Calculated properties

## tetragonal intermetallic VFe8 (I4/mmm, no. 139), -0.75% biaxial strain in the (001) plane
PBEsol results
remark: doubtful
strain normal to the (001) plane: 0.800 %

## trigonal Ti2V2SSe7 (P3m1, no. 156)
vdW-DF2 results
remark: doubtful: it includes the strain energy of another functional's geometry
energy of formation: -0.81 eV per atom

## tetragonal intermetallic CrPt7 (I4/mmm, no. 139)
N12 results
remark: doubtful
net moment: 0.32 μB per atom

## orthorhombic Ni2AlB2 (nickel aluminum boride) (Cmmm, no. 65)
v2-sregTM results
density of states within about 0.2 eV of the Fermi level: 0.238 states/eV per atom

## orthorhombic intermetallic CrPt (Pmma, no. 51)
PBEsol+SOC results
calculated band gap: 0.00 eV

## orthorhombic ordered Cd0.6Hg0.4S (Imm2, no. 44), +1.5% biaxial strain in the (001) plane, other dimensions held
PBEsol results
calculated band gap: 0.24 eV

## tetragonal Cs2USe4 (cesium uranium selenide) (I4/mmm, no. 139)
SevenNet-0 (machine-learned potential) results
lowest optical phonon at the zone centre (negative if imaginary): 30.63 cm⁻¹

## tetragonal intermetallic TaCo2Ni (I-4m2, no. 119), +4.5% shear strain between [100] and [001]
r2SCAN results
mean distance to the nearest neighbour: 2.520 Å
shortest distance from Ta to its first shell of neighbours: 2.526 Å
longest distance from Ta to its first shell of neighbours: 2.635 Å

## rhombohedral SrBi3Fe3TiO12 (R3, no. 146)
r2SCAN results
largest spin moment on one atom: 4.041 μB

## orthorhombic TaNb5P6 (tantalum niobium phosphide) (Amm2, no. 38), -1% biaxial strain in the (100) plane
r2SCAN results
lattice constant a: 6.690 Å
lattice constant b: 3.295 Å
lattice constant c: 17.14 Å
density: 7.307 g/cm³
mean distance to the nearest neighbour: 2.533 Å
shortest distance from Nb to its first shell of neighbours: 2.533 Å

## triclinic PdInF6 (palladium indium fluoride) (P-1, no. 2)
BEEF-vdW results
remark: doubtful: the average over energy may be far from the value at the Fermi level itself, and can even change the other way
density of states within about 0.2 eV of the Fermi level: 0.597 states/eV per atom

## tetragonal intermetallic FeCo2Ni (I-4m2, no. 119), +1.6% biaxial strain in the (001) plane
SevenNet-0 (machine-learned potential) results
energy relative to the unstrained cell: 2.219 meV/atom
mean in-plane stress, positive in tension: 1.994 GPa

## orthorhombic GaSCl (Amm2, no. 38)
HSE06+D3 results
calculated smallest direct gap: 4.272 eV
hole mass (harmonic mean over directions): 1.888 m_e

## cubic intermetallic Zr6AgAu (Pm-3, no. 200)
PET-MAD-S 1.6 (machine-learned potential) results
bulk modulus: 101 GPa

## tetragonal intermetallic Ti2RuNiBi2 (I-42d, no. 122)
r2SCAN results
hole mass (harmonic mean over directions): 0.654 m_e
shear modulus (Hill average): 51.76 GPa
Young's modulus (Hill average): 137.1 GPa
elastic constant C11: 209.7 GPa
elastic constant C12: 90.79 GPa

## Ga2Al4P3Sb3 (Pmm2)
PET-MAD-S 1.6 (machine-learned potential) results
shear modulus (Hill average): 35.59 GPa
Young's modulus (Hill average): 89.78 GPa
energy relative to the P-4m2 order with 22% unlike pairs: 0.098 meV/atom
Poisson's ratio (Hill average): 0.261
Vickers hardness (empirical estimate): 5.374 GPa
longitudinal speed of sound in a polycrystal: 5.266 km/s

## tetragonal Y2NiAl4Ge2 (yttrium nickel aluminum germanide) (I4/mmm, no. 139), -2.4% biaxial strain in the (110) plane
r2SCAN results
lattice constant a: 4.104 Å
lattice constant c: 18.84 Å
density: 5.127 g/cm³
mean distance to the nearest neighbour: 2.582 Å
shortest distance from Al to its first shell of neighbours: 2.416 Å
longest distance from Al to its first shell of neighbours: 3.035 Å
observed: unstrained Y2NiAl4Ge2 (I4/mmm): a = 4.137 Å (polycrystal, powder XRD)

## tetragonal SrCdF4 (strontium cadmium fluoride) (I41/a, no. 88)
r2SCAN results
calculated smallest direct gap: 5.040 eV

## MoVS3Se (Pm), on the lattice of HfVS3Se
r2SCAN+rVV10 results
mean distance to the nearest neighbour: 2.408 Å
mean distance from the Mo site to its 6 nearest neighbours: 2.497 Å

## orthorhombic ordered HfSi0.5Ge0.5 (Pmc21, no. 26)
PET-OMat-S (machine-learned potential) results
energy of formation: -0.70 eV per atom

## Ga6PAs5 (C2), +3% uniaxial strain along [100], other dimensions held
MVS results
calculated band gap: 1.91 eV

## RhTeBr (C2/m)
PBEsol+DMFT results
calculated band gap: 0.73 eV

## tetragonal YbH4N2 (I41/amd, no. 141)
MS0 results
remark: 4f levels left out
calculated band gap: 3.12 eV

## triclinic intermetallic Pd8Ni3Pt (P1, no. 1), +1.6% uniaxial strain along [100]
r2SCAN results
net moment: 0.49 μB per atom